Compound & Symmetry & Method & Bulk modulus [GPa] & experimental value \\
\hline
monoclinic AlYLa2O6 & Pm & SevenNet-l3i5 (machine-learned potential) & 78 & - \\
monoclinic ZrSiN2O & Cc & SevenNet-l3i5 (machine-learned potential) & 139 & - \\
orthorhombic AuK2F5 & Cmcm & SevenNet-l3i5+D3(BJ) (machine-learned potential) & 23 & - \\
tetragonal AlIrRuTi & P4mm & GGA-PBE & 220 & - \\
cubic germanium monoselenide & - & MACE-MPA-0 (machine-learned potential) & 62 & GeSe (Pnma): bulk modulus 37.9 GPa \\
C15 lanthanum dialuminide & - & DFT-LDA & 72 & bulk modulus 69 GPa \\
cubic strontium molybdenum trioxide & Pm-3m & r2SCAN meta-GGA & 200 & - \\
Nb2Mo2Ge3Si5 & Amm2 & MACE-MPA-0 (machine-learned potential) & 186 & - \\